{"formula": "CdHgTe2", "sg": "P3m1", "case": "(11-20) surface, 7.0 Å film", "xc": "GGA-PBE", "average nearest-neighbour interatomic distance [Å]": 2.807, "geometric slab thickness excluding atomic radii [Å]": 5.049, "separation of the closest pair of atoms [Å]": 2.781}
{"formula": "Li2GaPTe", "case": "(110) film, about 10 Å thick (on the ordered crystal's own axes)", "xc": "GGA-PBEsol", "remark": "doubtful", "average DOS within approximately ±0.2 eV of the Fermi level [states/eV per atom]": 0.270}
{"formula": "M'-LuTaO4", "sg": "P2/c, #13", "xc": "r²SCAN", "static relative permittivity": 18.1, "measured": "static permittivity = 16.2 (M'-type fergusonite, P2/a, ceramic, 300 K, infrared reflectivity fit)"}
{"formula": "Ir2Pd2GeSi (11-20)", "sg": "P3m1, #156", "case": "8.2 Å thick film", "xc": "GGA-PBE", "work function [eV]": 4.82}